Calculated properties

(100)-oriented tetragonal Nb₂IrSi₂ surface in P4/mbm, #127, 6.1 Å slab; optB88-vdW; work function 4.73 eV
(111)-oriented cubic Hf₆Zr₂N surface in Fm3̄m, #225, 15.4 Å slab; r2SCAN+SOC; work function 4.52 eV
ZnAl in P4/mmm, (110) surface, 11.9 Å film; rev-vdW-DF2; work function 4.48 eV
(112̄0)-oriented hexagonal HfZrAsP surface in P6̄m2, #187, 3.7 Å slab; DFT (r2SCAN); work function 4.63 eV
(112̄0)-oriented rhombohedral La₂RhSe surface in R3̄m, #166, 4.1 Å slab; r2SCAN+SOC; work function 2.86 eV
VMo4 in C2/m, (010) surface, 4.4 Å film; hybrid DFT (HSE06); work function 4.53 eV
orthorhombic TaSe₂ in Cmce, #64, isolated sheet, 2 monolayers; DFT-LDA; work function 5.69 eV; vs experiment: TaSe2 (P63/mmc): work function 5.5 eV (film, 4 layers, in-situ ultraviolet photoemission)
(112̄0)-oriented trigonal BaLaPd₂Sb₂ surface in P3̄m1, #164, 9.1 Å slab; WC; work function 3.14 eV